First-principles data

crystal  space group  system  experiment  functional  computed lowest direct band-gap energy E_dir [eV]
Ga2Al3P2As3  R3m  -  -  revPBE  1.038
CdCl2  R-3m  +4.5% shear strain between [1-100] and [0001]  unstrained CdCl2 (R-3m): band gap = 6.4 eV (single crystal, near-normal-incidence reflectance)  HSE06@PBE  4.962
Mg₂CaSb₂  P3̄m1  +1% uniaxial deformation along [112̄0], cell otherwise fixed  -  GW (G0W0 from LDA)  1.861
Al₂GaN₃  Immm  -1% (001) biaxial strain  Al2GaN3 (alloy, P63mc): band gap = 4.87 eV (film, optical transmittance and reflectance)  HSE06@PBE  3.922